Simulation summary

crystal	symmetry	functional	remark	cell volume per atom [Å3/atom]	measured
D03 Fe3Al	-	r2SCAN+D4	-	12.0	-
Fe3Al2Si3O12	Ia-3d	r2SCAN0	-	9.4	volume 9.57 Å³/atom (293 K, diffraction)
tetragonal AuI	P42/ncm	HSEsol	-	33.3	volume 32.48 Å³/atom (diffraction)
ilmenite NaBiO3	R-3	HSEsol	-	14.0	volume 14.31 Å³/atom (diffraction)
hexagonal BaV6O11	P63/mmc	HSE06	-	10.9	-
tetragonal Nd4InSbS9	P43212	revPBE+D3	-	23.1	volume 23.53 Å³/atom (293 K, diffraction)
chalcopyrite TlCuSe2	-	GGA-PBE	-	26.7	volume 24.81 Å³/atom (diffraction)
Tl4Nb2S11	P-1	revPBE	it relaxed far from the starting structure	34.1	volume 25.44 Å³/atom (diffraction)
antifluorite Li2Se	Fm-3m	GGA-PBEsol	-	17.5	volume 18.05 Å³/atom (diffraction)
orthorhombic CsOH	Cmc21	rVV10	-	18.4	-
α-Bi2O3	-	HSE06+D3	-	15.9	volume 16.47 Å³/atom (diffraction)
tetragonal Sr3Cu2Sc2O5S2	I4/mmm	rVV10	-	15.8	volume 15.42 Å³/atom (diffraction)
GaN	-	optB86b-vdW	-	11.6	volume 11.52 Å³/atom (diffraction)
alamosite (PbSiO3)	-	LAK	-	15.3	volume 14.93 Å³/atom (diffraction)
cryolite-type K3YF6	P21/c	GGA-PBEsol	-	18.4	-
stibnite Sb2S3	Pnma	SCAN	-	25.4	volume 24.38 Å³/atom (293 K, diffraction)
Cu12Sb4S13 tetrahedrite	-	GGA-PBE	-	19.3	volume 19.00 Å³/atom (295 K, diffraction)
EuZnGeS4	Fddd	GGA-PBEsol	-	21.6	volume 23.04 Å³/atom (296 K, diffraction)
α-Sn	Fd-3m	SCAN	-	35.0	volume 34.19 Å³/atom (diffraction)
zincochromite (ZnCr2O4)	-	PBEsol, at 300 K with vibrations, on the crystal relaxed again in that	-	10.2	volume 10.32 Å³/atom (298 K, diffraction)
monoclinic ZnWO4	P2/c	PBE0	-	11.0	volume 11.03 Å³/atom (diffraction)
CsCl-type RuAl	-	PET-OMATPES (a learned potential that was trained on r2SCAN), at its own relaxed structure and not DFT's	-	13.3	volume 13.39 Å³/atom (diffraction)
RbClO3	R3m	AM05	it relaxed far from the starting structure	19.9	volume 17.51 Å³/atom (diffraction)
TiP-type MoC	-	optB86b-vdW	-	10.4	-
β-LiGaO2	-	vdW-DF3-opt2	-	10.9	volume 10.75 Å³/atom (diffraction)
B1 HfC	-	r2SCAN, at 300 K with vibrations	-	12.6	-
α-TeO2	P41212	RPBE	-	17.9	volume 14.70 Å³/atom (diffraction)
TiAu2	I4/mmm	HSE06+D3	-	16.1	volume 16.74 Å³/atom (diffraction)
orthorhombic La4Ni3O10	Cmce	HSE06	-	12.2	volume 12.16 Å³/atom (diffraction)
monoclinic In4(P2S6)3	P21/c	LAK	-	23.7	volume 22.39 Å³/atom (diffraction)
tetragonal ZrAu2	I4/mmm	r2SCAN+D3	-	18.5	-
orthorhombic AgIO3	Pca21	LAK	-	16.6	volume 15.94 Å³/atom (diffraction)